{"formula": "KCu10Se2", "sg": "P4/mmm", "xc": "r²SCAN", "electrical resistivity due to phonon scattering at 300 K in the direction of highest conductivity, calculated with r²SCAN [micro-ohm cm]": 13.06, "resistivity anisotropy ρ_max/ρ_min (r2SCAN)": 8.35, "phonon-limited electrical resistivity at 77 K from the Ziman formula [micro-ohm cm]": 3.61, "r2SCAN relative temperature coefficient of the electron-phonon resistivity, d(ln ρ)/dT, at 300 K [% per K]": 0.35, "r2SCAN Drude scattering time τ at 300 K [fs]": 17.7, "Drude plasma frequency calculated with r2SCAN [eV]": 3.87}
{"formula": "PdGeSe", "sg": "P213", "xc": "r2SCAN+rVV10", "E_compound − E_competing phases [meV atom⁻¹]": 28}
{"formula": "millerite (NiS)", "xc": "r²SCAN", "theoretical density [g/cm3]": 5.43, "atomisation energy per atom [eV per atom]": 4.26, "DOS at the Fermi level [per eV per atom]": 0.377, "measured": "density 5.5 g/cm³ (millerite, given as specific gravity), cohesive energy 4.12 eV per atom (millerite)"}
{"formula": "NaBiTi2O6", "sg": "Pmc21", "xc": "HSE06", "computed smallest direct band-gap energy Eg,dir [eV]": 3.85, "bandgap calculated with spin–orbit coupling (SOC) [eV]": 3.68, "measured": "Bi0.5Na0.5TiO3 (rhombohedral perovskite, R3c): band gap 3.3 eV; Na0.5Bi0.5TiO3 (alloy, R3c): optical gap 3.03 eV (ceramic, direct-gap Tauc extrapolation, UV-visible Tauc plot)"}
{"formula": "LiPdH2", "sg": "P4/mmm", "xc": "PBEsol", "room-temperature resistivity [micro-ohm cm]": 9}
{"formula": "PbBi2Po2Te2", "sg": "R-3m", "xc": "HSE06", "computed smallest direct band-gap energy Eg,dir [eV]": 0.57}
{"formula": "orthorhombic MgSiN2", "sg": "Pna21", "xc": "r²SCAN", "bulk modulus B [GPa]": 186, "measured": "bulk modulus 184 GPa (powder)"}
{"formula": "TlNbS2", "sg": "P-6m2", "xc": "r2SCAN+rVV10", "atomic volume [Å³/atom]": 20}
{"formula": "BaPt2B", "sg": "P4/mbm", "xc": "PBEsol", "heat of formation [eV per atom]": -0.5}
{"formula": "YbHgSn", "sg": "P-62m", "xc": "r²SCAN", "theoretical density [g/cm3]": 10.55, "E_compound − E_competing phases [meV atom⁻¹]": 47, "atomisation energy per atom [eV per atom]": 2.45, "DOS at the Fermi level [per eV per atom]": 0.45}
{"formula": "LiAlSnS4", "sg": "I-4", "xc": "r2SCAN, averaged at 300 K", "average hole effective mass [m0]": 2.82}
{"formula": "TaIrSn", "sg": "F-43m", "xc": "r2SCAN+rVV10", "electron effective mass for density of states calculations [m0]": 0.698, "m*e along the lightest axis [m0]": 0.31, "heaviest principal electron mass [m0]": 0.315, "CB to CB+1 separation ΔE at the CBM k-point [eV]": 0.84, "density of states effective mass of holes mdh [m0]": 3.282, "hole effective mass in the lightest direction [m0]": 0.758}
{"formula": "NbWO2Cl4", "sg": "C2/m", "xc": "r2SCAN+rVV10", "atomic volume [Å³/atom]": 19}
{"formula": "NaBeF3", "sg": "P21/c", "xc": "r2SCAN+rVV10", "atomic volume [Å³/atom]": 12}
{"formula": "HgAlCl4", "sg": "P-1", "xc": "r2SCAN+D4", "atomic volume [Å³/atom]": 27}
{"formula": "YCu3O6", "sg": "R-3m", "case": "no spin", "xc": "r2SCAN+rVV10", "atomic volume [Å³/atom]": 12}